## CsAgCl2 (P4/nmm)
PBEsol results
volume per atom: 30 Å^3/atom
experimental value: CsAgCl2 (Cmcm): volume = 29.84 Å³/atom (diffraction)

## Ca$_3$PdCu (P2$_1$/m, monoclinic)
optB88-vdW results
volume per atom: 25 Å^3/atom